At the PET-OMat-S+D3(BJ) (machine-learned potential) level, orthorhombic W$_{3}$MoS$_{4}$Se$_{4}$ (Pmm2, No. 25) (+1% biaxial strain in the (010) plane) shows an energy relative to the unstrained cell of 2.875 meV/atom and a mean in-plane stress, positive in tension of 2.397 GPa. When AuZn (Pm-3m) at ambient pressure is measured, the volume is 16.23 Å³/atom (diffraction). According to DFT-LDA, B2 AuZn (Pm-3m) (at 10 GPa) has a volume of 14.1 Å³/atom. According to DFT (PBE), monoclinic CrMnB$_{8}$ (C2/m, No. 12) has a density of 4.356 g/cm³, a mean distance to the nearest neighbour of 1.791 Å, a lattice constant a of 7.176 Å, a lattice constant b of 2.897 Å, a lattice constant c of 7.169 Å and a β of the conventional cell of 98.28 °. According to Stillinger-Weber (force field), Zn6S5Se (P3m1) has a volume of 20.3 Å³/atom.